DFT results

## Sc3SiSe2 (space group Immm)
HISS results
D(E) averaged from about 0.4 eV below to about 0.4 eV above E_F: 0.266 states/eV per atom

## Pt2Cu5Ag (space group I4/mmm)
r²SCAN results
D(E) averaged from about 0.4 eV below to about 0.4 eV above E_F: 0.378 states/eV per atom
maximum zone-centre vibrational frequency of the computational cell: 250.6 cm⁻¹

## Sr6Ag3AlSn2 (space group C2)
sX-LDA results
D(E) averaged from about 0.4 eV below to about 0.4 eV above E_F: 0.647 states/eV per atom

## Pt3Se4S4 (space group R3)
r²SCAN results
D(E) averaged from about 0.4 eV below to about 0.4 eV above E_F: 0.494 states/eV per atom
maximum zone-centre vibrational frequency of the computational cell: 346.4 cm⁻¹

## BaAgO2 (space group Cmmm)
r²SCAN results
D(E) averaged from about 0.4 eV below to about 0.4 eV above E_F: 0.172 states/eV per atom
maximum zone-centre vibrational frequency of the computational cell: 483.4 cm⁻¹

## Pd3Ag (space group R-3m)
PBEsol results
D(E) averaged from about 0.4 eV below to about 0.4 eV above E_F: 0.978 states/eV per atom

## V3CN2 (space group Ima2)
r²SCAN results
D(E) averaged from about 0.4 eV below to about 0.4 eV above E_F: 0.289 states/eV per atom

## TiSi5Mo2Ru4 (space group I4/mmm)
r²SCAN results
D(E) averaged from about 0.4 eV below to about 0.4 eV above E_F: 0.480 states/eV per atom
maximum zone-centre vibrational frequency of the computational cell: 409.2 cm⁻¹
energy of mixing ΔE_mix (reference states: Ti3MoRu2 and Si3MoRu2, both in space group P4/mmm): -85.55 meV/atom

## La6BiO12 (space group R-3)
AM05 results
D(E) averaged from about 0.4 eV below to about 0.4 eV above E_F: 0.890 states/eV per atom

## Ti2NbTa3N6 (space group R3)
PBEsol results
D(E) averaged from about 0.4 eV below to about 0.4 eV above E_F: 0.392 states/eV per atom
shear modulus (VRH average): 231.0 GPa
Hill Young's modulus E_H: 559.8 GPa
elastic stiffness constant C11: 572.5 GPa
elastic stiffness constant C12: 168.5 GPa
elastic stiffness constant C13: 172.6 GPa

## Ti4VMo3C4 (space group R3m)
r²SCAN+SOC results
D(E) averaged from about 0.4 eV below to about 0.4 eV above E_F: 0.767 states/eV per atom

## Pt3Al (space group I4/mcm)
HSEsol+SOC results
D(E) averaged from about 0.4 eV below to about 0.4 eV above E_F: 0.404 states/eV per atom

## Sr4Sc4InGa3 (space group I4mm)
PBEsol results
D(E) averaged from about 0.4 eV below to about 0.4 eV above E_F: 0.707 states/eV per atom
shear modulus (VRH average): 20.31 GPa
Hill Young's modulus E_H: 51.84 GPa
maximum zone-centre vibrational frequency of the computational cell: 237.6 cm⁻¹
energy of mixing ΔE_mix (reference states: SrScIn and SrScGa, both in space group P4/nmm): 5.099 meV/atom
Voigt-Reuss-Hill Poisson ratio ν_VRH: 0.276

## magnetite (iron(II,III) oxide) (space group Fd-3m)
WC results
D(E) averaged from about 0.4 eV below to about 0.4 eV above E_F: 1.172 states/eV per atom
spin polarization near E_F: -22.15 %
largest local magnetic moment (spin contribution): 3.562 μB
experiment: ordered moment = 3.6 μB (single crystal, for Fe, 298 K, B (octahedral) site, possibly 1.2% Ti, room temperature uncertain)

## In4P3Te (space group Pm-3m)
HSE06 results
D(E) averaged from about 0.4 eV below to about 0.4 eV above E_F: 0.254 states/eV per atom

## In2Sc3P2N3 (space group C2/m)
PBEsol results
D(E) averaged from about 0.4 eV below to about 0.4 eV above E_F: 0.200 states/eV per atom

## TaVCu6Zn4 (space group I4/mmm)
AM05 results
D(E) averaged from about 0.4 eV below to about 0.4 eV above E_F: 0.489 states/eV per atom

## PtMn (space group P4/mmm), [001] axis strained uniaxially by +0.8%
HSE06 results
remark: doubtful: the run may have ended in a false, metastable or unconverged electronic or spin state
D(E) averaged from about 0.4 eV below to about 0.4 eV above E_F: 0.252 states/eV per atom
maximum zone-centre vibrational frequency of the computational cell: 226.5 cm⁻¹
largest local magnetic moment (spin contribution): 4.413 μB
experiment: unstrained PtMn (P4/mmm): ordered moment = 4.3 μB (powder, for Mn, 295 K, neutron diffraction)

## Ba2SrLa3Ca6 (space group I4mm), biaxial ε_∥ = +3%, (110) plane
PBEsol results
D(E) averaged from about 0.4 eV below to about 0.4 eV above E_F: 1.541 states/eV per atom
ΔE vs. the undeformed cell: 5.193 meV/atom
mean in-plane stress (negative in compression): 0.666 GPa

## MnAl4 (space group Im-3m)
HSE06 results
D(E) averaged from about 0.4 eV below to about 0.4 eV above E_F: 0.234 states/eV per atom
maximum zone-centre vibrational frequency of the computational cell: 416.4 cm⁻¹
largest local magnetic moment (spin contribution): 2.859 μB

## ScIn2S4 (space group Imma)
HSE06 results
D(E) averaged from about 0.4 eV below to about 0.4 eV above E_F: 0.348 states/eV per atom

## In3GaSb2As6 (space group P3m1)
MS-B86bl results
D(E) averaged from about 0.4 eV below to about 0.4 eV above E_F: 0.168 states/eV per atom

## Ca2Ir2GaSi (space group P4mm)
r²SCAN results
D(E) averaged from about 0.4 eV below to about 0.4 eV above E_F: 0.389 states/eV per atom

## Sn5PbTe6 (space group P-31m)
HSE03 results
D(E) averaged from about 0.4 eV below to about 0.4 eV above E_F: 0.156 states/eV per atom
maximum zone-centre vibrational frequency of the computational cell: 130.1 cm⁻¹
energy of mixing ΔE_mix (reference states: PbTe and SnTe, both in space group P63/mmc): 1.676 meV/atom

## titanium monoxide (space group P-62m)
PBEsol results
D(E) averaged from about 0.4 eV below to about 0.4 eV above E_F: 0.274 states/eV per atom

## AuAg3 (space group Fmmm)
LDA results
D(E) averaged from about 0.4 eV below to about 0.4 eV above E_F: 0.264 states/eV per atom

## Zr3C2S (space group P6_3/mmc)
r²SCAN results
D(E) averaged from about 0.4 eV below to about 0.4 eV above E_F: 0.211 states/eV per atom

## SrInSn4 (space group C2/m)
r²SCAN results
D(E) averaged from about 0.4 eV below to about 0.4 eV above E_F: 0.394 states/eV per atom

## HfZr2Ti3Nb3Pd3 (space group Cmm2)
optB86b-vdW results
D(E) averaged from about 0.4 eV below to about 0.4 eV above E_F: 0.989 states/eV per atom

## Ag3SbTe4 (space group C2/m)
HSE12 results
D(E) averaged from about 0.4 eV below to about 0.4 eV above E_F: 0.332 states/eV per atom

## BaSrFe4P2As2 (space group Amm2)
r²SCAN results
D(E) averaged from about 0.4 eV below to about 0.4 eV above E_F: 0.641 states/eV per atom
maximum zone-centre vibrational frequency of the computational cell: 417.5 cm⁻¹
energy of mixing ΔE_mix (reference states: SrFe2PAs and BaFe2PAs, both in space group I4mm): 10.67 meV/atom

## CGe2Pb4Si (space group I-42m)
TPSS results
D(E) averaged from about 0.4 eV below to about 0.4 eV above E_F: 0.188 states/eV per atom